CrMn2Ru in Fm-3m, cell parameters taken from CrMn2Ni; PBEsol (remark: doubtful); net magnetization: 0.94 μ_B/atom
Ag2CrInO4 in C2/m; LDA (remark: not the ground state); net magnetization: 0.00 μ_B/atom
Mo3PdSe8 in R-3; r²SCAN; net magnetization: 0.34 μ_B/atom
Sc3Co2Ga in P4/mmm; PBEsol; net magnetization: 0.10 μ_B/atom
CaVNiAs2 in I-4m2, cell parameters taken from SrVNiAs2; PBEsol+SOC; net magnetization: 0.21 μ_B/atom
VPtS3Te in P3m1; PBEsol+SOC; net magnetization: 0.19 μ_B/atom
PtAsO2F6 in Cmmm; HSE06+D3(BJ); net magnetization: 0.10 μ_B/atom
TiNiIrSn in I-4m2; PBEsol; net magnetization: 0.23 μ_B/atom
CoAlGe in P4/nmm, biaxial ε∥ = -1%, (110) plane; r2SCAN+rVV10; net magnetization: 0.19 μ_B/atom
FeCo4Ge3 in P4/mmm; PBEsol+SOC; net magnetization: 0.83 μ_B/atom
Mn3ZnC in Pm-3m, (110) in-plane biaxial strain of +2.4%, no out-of-plane cell relaxation; r²SCAN; net magnetization: 2.03 μ_B/atom [experiment: unstrained Mn3ZnC (perovskite, Pm-3m): saturation moment per atom = 0.6 μB]
NaBaAgVSe4 in I-4; PBEsol; net magnetization: 0.12 μ_B/atom
FeBe3 in P4/mmm, +1.6% uniaxial strain along [110], other dimensions held; HSE06 (remark: not the ground state; doubtful: it relaxed to a cell whose proportions differ from the given one's by over 8%); net magnetization: 0.00 μ_B/atom
MgHfNiZn in F-43m, cell parameters taken from MgHfPtZn; LDA; net magnetization: 0.00 μ_B/atom
Cs2NiF5 in P4/mmm, -3.6% uniaxial strain along [001]; AM05+U; net magnetization: 0.00 μ_B/atom
SrGdO4 in Cm; PBEsol (remark: doubtful: the cells may be in different spin or electronic states, so their differences needn't come from the stated change); net magnetization: 1.00 μ_B/atom
Na2AuCoO4 in Pm; LDA; net magnetization: 0.00 μ_B/atom
CaLa2VO6 in R-3; r²SCAN; net magnetization: 0.10 μ_B/atom
YMn2Al2C in P4/mmm; AM05; net magnetization: 0.29 μ_B/atom
YMn2GeSi in I4mm; HSE06; net magnetization: 1.58 μ_B/atom
FeCo4Ni in P3m1; PBEsol; net magnetization: 1.53 μ_B/atom
BaSm2O3 in P-3m1; r2SCAN-L; net magnetization: 1.92 μ_B/atom
CrCu3Te3Se in R3m; PBEsol; net magnetization: 0.13 μ_B/atom
Na2MnSnI6 in R3; rSCAN; net magnetization: 0.50 μ_B/atom
CrNi5 in P4/mmm; PBEsol; net magnetization: 0.35 μ_B/atom
MnIn2 in P4/mmm; PBEsol; net magnetization: 0.69 μ_B/atom
Rh3CuNi4 in P4/mmm, on the lattice of Rh3CuAl4; rev-vdW-DF2; net magnetization: 0.18 μ_B/atom
RbVI3 in P63/mmc; SCAN+rVV10 (remark: not the ground state); net magnetization: 0.60 μ_B/atom
CrSBr in Pmmn; rVV10; net magnetization: 1.00 μ_B/atom [experiment: saturation moment per atom = 0.9167 μB (orthorhombic layered van der Waals, single crystal, in a saturating field, magnetization)]
MnPd2Pb in Fm-3m, +2.4% biaxial strain in the (001) plane; r2SCAN+SOC; net magnetization: 1.12 μ_B/atom
NbMnRuIr in F-43m, biaxial ε∥ = +1%, (111) plane; LDA; net magnetization: 1.19 μ_B/atom
CoAuAg2 in R3m, cell parameters taken from PtAuAg2; HSE06; net magnetization: 0.49 μ_B/atom